## NaAlSnPbO6 (space group R3)
MACE-MPA-0 (machine-learned potential) results
elastic tensor component C44: 63.67 GPa
Γ-point frequency of the computational cell's topmost phonon branch: 630.6 cm^-1
excess enthalpy over a mechanical mixture of R3 NaAlPb₂O₆ and R3 NaAlSn₂O₆: -8.258 meV/atom
Poisson's ratio (Hill): 0.266
longitudinal wave speed cL in a polycrystal: 5.737 km s⁻¹
polycrystalline shear wave velocity: 3.240 km s⁻¹

## rhombohedral AlTe (space group R3̄m, #166), -0.75% (0001) biaxial strain
rev-vdW-DF2 results
computed minimum direct band gap: 1.585 eV

## hexagonal CdHOBr (space group P6₃mc, #186), +4.5% (0001) biaxial strain
r2SCAN+D3(BJ) results
frequency of the lowest Γ-point optical mode (negative values denote imaginary frequencies): 42.22 cm^-1
ε∞ (isotropic average): 3.914
directionally averaged long-wavelength refractive index: 1.978
optical birefringence (extraordinary minus ordinary): -0.025

## monoclinic Sc₂Te₃ (space group C2/c, #15), at 6 gigapascals
BEEF-vdW results
V/N: 27.2 Å³ per atom
lab value: Sc2Te3 (Fddd) at ambient pressure: volume = 29.41 Å³/atom (298 K, diffraction)

## rhombohedral KLuO₂ (space group R3̄m, #166)
optB88-vdW results
remark: without LO-TO splitting
highest optical phonon frequency at Γ: 504 cm^-1

## rhombohedral LaYO₃ (space group R3̄, #148)
DFT (PBEsol) results
static dielectric constant: 19.1
lab value: LaYO3 (Pnma): static permittivity = 29 (film, La2O3 and Y2O3 combined 1:1)

## rhombohedral BeCd₃STe₃ (space group R3m, #160)
PET-OMat-S (machine-learned potential) results
bulk elastic modulus: 42 GPa

## orthorhombic Y₂Ir₂Cu (space group Immm, #71)
r2SCAN meta-GGA results
density of electronic states g(E) within roughly 0.2 eV on either side of the Fermi level: 0.557 states/eV per atom

## monoclinic Bi₂AlGaO₆ (space group Cm, #8)
revPBE0 results
remark: doubtful: the cell and its end members may not have kept one structure
excess enthalpy over a mechanical mixture of Cm BiGaO₃ and Cm BiAlO₃: 3.400 meV/atom

## YLu3S8 (space group P1)
r2SCAN meta-GGA results
computed minimum direct band gap: 2.433 eV

## triclinic ordered Si₀.₅Ge₀.₅O₂ (space group P1, #1), -0.5% (100) biaxial strain
r2SCAN meta-GGA results
lattice parameter a: 4.899 Å
unit-cell edge length b: 7.355 Å
c lattice constant: 7.396 Å
theoretical density: 3.541 g cm⁻³
mean nearest-neighbour (NN) spacing: 1.651 Å
minimum first-shell distance around Ge: 1.728 Å

## Sc2TiC2 (space group C2/c), on the lattice of Sc2VC2
r2SCAN meta-GGA results
remark: doubtful
electron-phonon mass enhancement parameter λ: 0.173
electronic mean free path at T = 300 K: 7.069 nm

## trigonal Ba₂SrCd₂ (space group P3̄m1, #164)
r2SCAN+D4 results
density of electronic states g(E) within roughly 0.2 eV on either side of the Fermi level: 1.119 states/eV per atom

## rhombohedral Mg₂Zn₃Se₄Te (space group R3m, #160)
PET-MAD-S 1.6 (machine-learned potential) results
formation energy from the elements: -0.99 eV atom⁻¹

## hexagonal WSTe (space group P6̄m2, #187)
vdW-DF3-opt2 results
formation energy from the elements: -0.44 eV atom⁻¹

## orthorhombic ordered MoSi₀.₅Ge₀.₅ (space group Cmmm, #65)
r2SCAN-L results
density of electronic states g(E) within roughly 0.2 eV on either side of the Fermi level: 0.860 states/eV per atom
average band velocity magnitude at EF: 5.008 10⁵ m/s

## monoclinic Ga₂S₅ (space group C2/m, #12)
r2SCAN+D4 results
V/N: 21.3 Å³ per atom

## monoclinic ordered Cd₀.₂Zn₀.₈O (space group C2/m, #12)
DFT (PBEsol) results
modulus of rigidity (Hill average): 58.96 GPa
polycrystalline Young's modulus (Hill): 158.6 GPa
Poisson's ratio (Hill): 0.345
longitudinal wave speed cL in a polycrystal: 5.844 km s⁻¹
polycrystalline shear wave velocity: 2.846 km s⁻¹

## orthorhombic V₂Al (space group Cmcm, #63)
DFT (PBEsol) results
V/N: 13.6 Å³ per atom

## α-quartz SiO₂ (space group P3₂21, #154)
r2SCAN+rVV10 results
remark: doubtful: it includes the strain energy of another functional's geometry
total-energy difference E − E_C2221: -21.35 meV/atom

## monoclinic SnI₃ (space group C2/m, #12)
HSE06+D3 results
computed minimum direct band gap: 2.660 eV

## rhombohedral AlSe (space group R3m, #160)
RS-DDH results
computed bandgap: 2.02 eV

## orthorhombic BaScAgTe₂Se (space group Cmcm, #63)
SG4 results
formation energy from the elements: -1.24 eV atom⁻¹

## rhombohedral Pd₂Zn₃ (space group R3̄m, #166)
HSE06 hybrid DFT results
density of electronic states g(E) within roughly 0.2 eV on either side of the Fermi level: 0.162 states/eV per atom